Calculated properties

At the r2SCAN level, a (121)-oriented tetragonal SnGe25Si14 surface (P-4, No. 81) (remark: may be polar) shows a surface energy of 1.34 J/m².
According to r2SCAN+rVV10, a (01-18)-oriented rhombohedral CdHgK4Te2 surface (R-3m, No. 166) has a surface energy of 0.30 J/m².
According to HSE06, orthorhombic La2RaO4 (Pnma, No. 62) has a calculated least direct gap of 4.77 eV.
At the r2SCAN+rVV10 level, a (531)-oriented orthorhombic Ag2Tb5Sb surface (Fmmm, No. 69) shows a surface energy of 1.16 J/m².
According to r2SCAN, tetragonal In2CuPS2 (I-4m2, No. 119) has a shear modulus of 29 GPa and a Young's modulus of 76 GPa.
According to r2SCAN, Ni2CuGa (P-3m1) (remark: the magnetic order is undecided) has a net magnetic moment of 0.09 μB per atom.
According to r2SCAN, Zr3TiSn4O12 (R-3) has a bulk modulus of 30 GPa.
At the r2SCAN level, Pt3Si7 (Im-3m) shows a volume of 15.9 Å³ per atom.
According to HSE06, NaMnGe2O6 (C2/c) (remark: the magnetic order is undecided) has a largest atomic moment of 3.32 μB, a magnetisation of 0.40 T and a lead of parallel spins over the best other order of 0.0 meV per magnetic atom. Experimentally, it has an ordered moment of 1.92 μB (for Mn, 3 K, neutron powder diffraction).
According to r2SCAN+rVV10, monoclinic Al5Mg3BiTe9 (Pm, No. 6) has a volume of 31.3 Å³ per atom.
According to r2SCAN, orthorhombic Ru3ErSi2 (Imma, No. 74) (remark: 4f moments left out; the magnetic order is undecided) has a net magnetic moment of 0.14 μB per atom.
At the r2SCAN level, a (110)-oriented cubic Mg3Sc surface (I-43m, No. 217) shows a work function of 3.37 eV.
At the r2SCAN+rVV10 level, monoclinic Y30CsN30 (C2/m, No. 12) shows a shear modulus of 109 GPa and a Young's modulus of 264 GPa.
According to HSE06, tetragonal AlGeAsO6 (P4_2nm, No. 102) has a calculated band gap of 3.93 eV.
According to PBEsol's harmonic phonons, hexagonal Al2Cs3H3F6 (P6_3/m, No. 176) has a zero-point shift of the gap at a fixed lattice of -1095 meV and a shift of the gap at 300 K at a fixed lattice of -1532 meV.
According to r2SCAN, BeZn2Si3As6 (I-42d) has a shear modulus of 53 GPa and a Young's modulus of 130 GPa.